PBEsol predicts that InAlBaPo₄ in I222, orthorhombic has an onset of strong absorption (10 per μm) of 1.537 eV, a reflectance at 589 nm of 38.27 %, a refractive index at 589 nm of 3.456, an extinction coefficient at 589 nm of 1.594, a refractive index at 193 nm of 1.042 and an extinction coefficient at 193 nm of 2.050.

r²SCAN gives SrO6Br2 in C2/c (on the lattice of BaO6Br2) (remark: doubtful: two programs disagree under PBEsol) an electron effective mass of 1.46 electron masses.

r²SCAN predicts that ordered ZrTa₁.₅Nb₀.₅N in P4mm, tetragonal (+0.8% biaxial strain in the (001) plane) has a lattice constant a of 3.348 Å, a lattice constant c of 11.08 Å, a density of 11.32 g/cm³, a mean distance to the nearest neighbour of 2.299 Å, a shortest distance from Nb to its first shell of neighbours of 2.808 Å and a longest distance from Nb to its first shell of neighbours of 2.883 Å.

PBEsol gives NiCuLaGe₂ in I4̄m2, tetragonal a density of states within about 0.2 eV of the Fermi level of 0.447 states/eV per atom.

r²SCAN predicts that Zn2Hg4SSe5 in P3m1 has a reflectance at 589 nm of 25.69 %, a refractive index at 589 nm of 2.961, an extinction coefficient at 589 nm of 0.499, a refractive index at 193 nm of 2.250 and an extinction coefficient at 193 nm of 1.654.

LDA+SOC predicts that CoIr₂MgC in P4/mmm, tetragonal has a magnetic moment of 0.10 μB per atom.

HSE06 gives Na₃SbF₆ in R3, rhombohedral a theoretical band gap of 5.51 eV.

HSE06 gives cubic sodium tantalate a theoretical band gap of 3.75 eV. Measurements on NaTaO3 (perovskite, Pnma) find a band gap of 4.0 eV (powder, diffuse reflectance).